Simulation summary

CaBe2AsP in Pnma by r2SCAN → formation energy from the elements -0.8 eV atom⁻¹
Rb2LiNiF6 in I4/mmm by r2SCAN → formation energy from the elements -2.7 eV atom⁻¹
Lu5Re2O12 in C2/m by r2SCAN → formation energy from the elements -3.1 eV atom⁻¹
Bi2O2Se in R-3 by r²SCAN+D4 → formation energy from the elements -1.1 eV atom⁻¹; vs measured: Bi2O2Se (I4/mmm): formation enthalpy -437.7 kJ/mol (298 K, temperature dependence of measured decomposition pressure)
AgTeAt in P4_1 by r2SCAN → formation energy from the elements -0.1 eV atom⁻¹
Li3FeNbO5 in Cm by HSE06 → formation energy from the elements -2.3 eV atom⁻¹
Mn3FeGeAs in Pmm2 by r2SCAN → formation energy from the elements -0.3 eV atom⁻¹
WMoRu2 in Pmm2 by r2SCAN → formation energy from the elements 0.1 eV atom⁻¹
Pb3Bi2Sn3S9 in R3m by r²SCAN+rVV10 → formation energy from the elements -0.5 eV atom⁻¹
Ta5OsSi2 in I4/mcm by PBE → formation energy from the elements -0.4 eV atom⁻¹
BaCrSb3 in Cmcm by PBE → formation energy from the elements -0.3 eV atom⁻¹
iron tetrafluoride in P-42_1m by r²SCAN+U → formation energy from the elements -2.1 eV atom⁻¹
NaNbO2 in P6_3/mmc by PBE → formation energy from the elements -2.2 eV atom⁻¹
SrHgF4 in I4_1/amd by r2SCAN → formation energy from the elements -2.9 eV atom⁻¹
Cu3Hg(OH)6Cl2 in R-3m by r²SCAN+rVV10 → formation energy from the elements -0.9 eV atom⁻¹
copper chromium diselenide in R3m by r2SCAN → formation energy from the elements -0.5 eV atom⁻¹
K2MgCrF6 in P4/mmm by HSE06 → formation energy from the elements -3.1 eV atom⁻¹
Na2MoCl4 in P4/mcc by r²SCAN+U+rVV10 → formation energy from the elements -1.6 eV atom⁻¹
NpPt2Si2 in I4/mmm by r2SCAN → formation energy from the elements -1.0 eV atom⁻¹
potassium hexachloroniobate(V) in P2_1 by r²SCAN+rVV10 → formation energy from the elements -1.8 eV atom⁻¹
GdHg3 in P63/mmc by r2SCAN → formation energy from the elements -0.4 eV atom⁻¹
Rb2KHoF6 in P2_1/c by r²SCAN+rVV10 → formation energy from the elements -3.6 eV atom⁻¹
CsNaTiO3 in Cmcm by r²SCAN+rVV10 → formation energy from the elements -2.7 eV atom⁻¹
Ba3Er2O6 in R-3c by r2SCAN → formation energy from the elements -3.3 eV atom⁻¹
Li3YCl6 in R3 by r²SCAN+rVV10 → formation energy from the elements -2.3 eV atom⁻¹
BaSrYTaO6 in F-43m by r2SCAN → formation energy from the elements -3.4 eV atom⁻¹
Cu2HgHfTe4 in P-42m by r²SCAN+rVV10 → formation energy from the elements -0.4 eV atom⁻¹
Mn4O3(OH)3Br2 in R3m by PBE → formation energy from the elements -1.2 eV atom⁻¹
KBi2CdO6 in P-1 by r²SCAN+rVV10 → formation energy from the elements -1.2 eV atom⁻¹
Mg2Ni3FeO8 in R3m by r2SCAN → formation energy from the elements -1.7 eV atom⁻¹
LiNiPd2 in P2/m by r2SCAN → formation energy from the elements -0.2 eV atom⁻¹
ytterbium telluride in P6_3/mmc by PBE → formation energy from the elements -1.5 eV atom⁻¹